Simulation summary

We ran PET-OMat-S (machine-learned potential) on LaCrO2S in P4/mmm (remark: not the ground state; without LO-TO splitting) and found that its highest zone-center phonon frequency is 460 cm⁻¹.
When zinc-blende GaSb in F-43m is calculated with PBE (remark: without LO-TO splitting), the highest zone-center phonon frequency is 211 cm⁻¹. Experiment gives it a highest zone-centre phonon of 226 cm⁻¹ (by Raman scattering, on a bulk sample).
We ran PET-OMat-S (machine-learned potential) on alpha-Mg3Sb2 ([0001] axis strained uniaxially by +0.8%) (remark: without LO-TO splitting) and found that its highest zone-center phonon frequency is 237 cm⁻¹.
We ran PBEsol on Zn2SSe in P-4m2 (-1.5% biaxial strain parallel to (100)) (remark: without LO-TO splitting) and found that its highest zone-center phonon frequency is 297 cm⁻¹.
We ran SevenNet-0 (machine-learned potential) on Hg2SnF6 in P-31m (remark: without LO-TO splitting) and found that its highest zone-center phonon frequency is 293 cm⁻¹.
When C11b MoGe2 (-0.5% biaxial strain parallel to (001)) is calculated with PBEsol (remark: without LO-TO splitting), the highest zone-center phonon frequency is 264 cm⁻¹.
When AgNaHI in P4mm is calculated with SevenNet-l3i5+D3(BJ) (machine-learned potential) (remark: without LO-TO splitting), the highest zone-center phonon frequency is 593 cm⁻¹.
When HfTa2 in Fd-3m is calculated with r2SCAN (remark: without LO-TO splitting), the highest zone-center phonon frequency is 229 cm⁻¹.
When zincblende CdS (at a pressure of 4 GPa) is calculated with PBE (remark: without LO-TO splitting), the highest zone-center phonon frequency is 245 cm⁻¹. Experimentally, CdS (F-43m) has a highest zone-centre phonon of 246 cm⁻¹ (film, 4.1 nm, 100 K, in situ resonant Raman).
We ran PBE on a two-dimensional crystal of WSSe (in-plane strain: -0.75%, biaxial) (remark: without LO-TO splitting) and found that its highest zone-center phonon frequency is 406 cm⁻¹.
We ran MACE-MPA-0 (machine-learned potential) on SnGe4Si in P3m1 (-0.75% biaxial strain in the (11-20) plane) (remark: without LO-TO splitting) and found that its highest zone-center phonon frequency is 330 cm⁻¹.
When chalcopyrite AgAlS2 in I-42d is calculated with PBEsol (remark: without LO-TO splitting), the highest zone-center phonon frequency is 435 cm⁻¹.